Task: estimate the r2SCAN result for V2TaNbN4 (space group #156).
Answer: volume 11.7 Å³ per atom

Task: estimate the WC result for NaPtPS2O2 (space group #46).
Answer: volume 21.0 Å³ per atom

Measurements on RuSn2 (I4/mcm) find a volume of 19.37 Å³/atom (diffraction).
Q: What does r2SCAN+SOC give for RuSn2 (space group #140)?
A: The volume is 19.6 Å³ per atom.

Q: What does r2SCAN give for La4CS2 (space group #65)?
A: The volume is 28.0 Å³ per atom.